DFT results

fluorite HfO$_2$ by DFT-PBE => volume 10.7 Å³ per atom; vs measured: volume 11.15 Å³/atom (diffraction)
diamond cubic Si by DFT-PBE => volume 20.5 Å³ per atom; vs measured: volume 20.02 Å³/atom (diffraction)
trigonal NaAg$_3$C$_2$O$_6$ (space group #164) by DFT-r2SCAN => volume 12.8 Å³ per atom
cubic LiCa$_4$B$_3$N$_6$ (space group #229) by DFT-r2SCAN => volume 12.7 Å³ per atom; vs measured: volume 12.86 Å³/atom (diffraction)